Simulation summary

1. Cs1 Fe1 I1 O6 (P312, #149), pressure: 5 GPa: PET-OMat-S (machine-learned potential) V/N 16 Å³/atom
2. Cr1 N5 V1 W3 (R3m, #160): r²SCAN (remark: not the ground state) V/N 10 Å³/atom
3. P2 Ta1 Ti3 (I4mm, #107): AM05 (remark: doubtful: the average over energy may be far from the value at the Fermi level itself, and can even change the other way) electronic density of states near the Fermi level (within about 0.2 eV) 0.603 states/eV per atom
4. As1 C1 Mo3 (Cmcm, #63): r²SCAN V/N 14 Å³/atom
5. Cu1 F6 In1 Li2 (R3, #146): r²SCAN V/N 11 Å³/atom
6. NaO2Cl (Cmcm): DFT-LDA directionally averaged hole effective mass (harmonic mean) 1.433 m₀
7. Cd3 Hg2 Se4 Te1 (R3m, #160): HSE (remark: doubtful: the gap is so narrow that the bands may be inverted) me* 0.04 m₀
8. Al2 Co1 Pt3 (P4mm, #99): DFT-LDA (remark: doubtful) spin polarisation in the vicinity of the Fermi level -27.38 %, maximum atom-resolved spin moment 0.390 μB
9. ZrNbPd12Sb2 (I4/mmm), -0.8% uniaxial strain along [100]: PET-OMat-S (machine-learned potential) energy relative to the unstrained structure 0.293 meV/atom, applied uniaxial stress (σ > 0 for tension) -0.709 GPa
10. F1 K3 O4 Se1 (P-43m, #215): r²SCAN (remark: doubtful: two programs disagree under PBEsol) enthalpy of formation -1.9 eV/atom
11. blue gold (AuIn2), +1.5% isotropic strain within the (110) plane: HSE calculated bandgap energy 0.0 eV [experiment: unstrained AuIn2 (Fm-3m): band gap = 0 eV (a metal, no gap)]
12. Al2 N1 P1 (Pmma, #51): r²SCAN+D3(BJ) (remark: doubtful: the cells may differ in a second way, such as a distortion that only some of them made, so their differences needn't come from the stated change) directionally averaged hole effective mass (harmonic mean) 0.239 m₀
13. MgZnLa2In2 (Cmcm): r²SCAN+SOC V/N 28 Å³/atom
14. O1 Pb1 (Amm2, #38): PET-OMAD-S (machine-learned potential) V/N 23 Å³/atom [experiment: O1 Pb1 (P4/nmm): volume = 19.64 Å³/atom (2 K, diffraction)]
15. Ag1 Au2 Sb1 (P4/mmm, #123): GGA-PBEsol (remark: without LO-TO splitting) maximum zone-center phonon frequency (no LO-TO splitting) 148 cm^-1
16. Co7 Fe2 Pt3 (C2/m, #12): r²SCAN+rVV10 enthalpy of formation -0.1 eV/atom
17. Ca4 Mg1 S6 Sr1 (C2/m, #12): DSH calculated bandgap energy 4.2 eV
18. L12 Fe3Ga, +0.75% uniaxial deformation along [111]: MACE-MPA-0 (machine-learned potential) energy relative to the unstrained structure 0.490 meV/atom, applied uniaxial stress (σ > 0 for tension) 1.727 GPa
19. F9 K3 Mn1 Zn2 (P63/mmc, #194): PBE+U net magnetic moment μ 0.3 μ_B/atom
20. Au1 Ni2 Te6 (P-31m, #162): OFR2 electronic density of states near the Fermi level (within about 0.2 eV) 0.537 states/eV per atom
21. Sr2Ca2AsBiO (I4mm), +3% biaxial strain in the (110) plane: PBE0-1/3 (remark: doubtful) k (589 nm) 0.000
22. Hf3 N7 Nb4 (C2/m, #12): r²SCAN+SOC electronic density of states near the Fermi level (within about 0.4 eV) 0.214 states/eV per atom
23. NaCl-type GaTe, ε = +1.5% along [001], all other strain components zero: r²SCAN electronic density of states near the Fermi level (within about 0.2 eV) 0.406 states/eV per atom, mean magnitude of the group velocity on the Fermi surface 11.06 10⁵ m/s, energy relative to the unstrained structure 1.154 meV/atom, applied uniaxial stress (σ > 0 for tension) 1.169 GPa
24. SNF (P-421c), at 3 GPa: GW (G₀W₀@r²SCAN) calculated bandgap energy 5.6 eV
25. Ca1 O4 Ru1 (I41/amd, #141), -1% isotropic strain within the (001) plane: GGA-PBEsol (remark: doubtful) me* 2.94 m₀
26. Mo3 Ta1 W1 (Cm, #8): GGA-PBEsol calculated bandgap energy 0.0 eV
27. Ga3 Sn2 (R-3m, #166): r²SCAN electronic density of states near the Fermi level (within about 0.2 eV) 0.418 states/eV per atom
28. Mo4 Nb2 Ta3 (P-3m1, #164): HSE V/N 17 Å³/atom
29. Cu1 F4 Pt1 (Immm, #71): GGA-PBEsol softest optical mode frequency at q = 0 (negative if unstable) -63.00 cm^-1
30. NbWCo9Cu (R3m): MS0 electronic density of states near the Fermi level (within about 0.4 eV) 0.583 states/eV per atom, spin polarisation in the vicinity of the Fermi level -40.43 %, maximum atom-resolved spin moment 1.639 μB
31. Cl3 Ge1 (R-3, #148): rev-vdW-DF2 calculated lowest direct bandgap 3.147 eV
32. Cu6 Ni1 Rh1 (P4/mmm, #123): GGA-PBEsol electronic density of states near the Fermi level (within about 0.2 eV) 0.744 states/eV per atom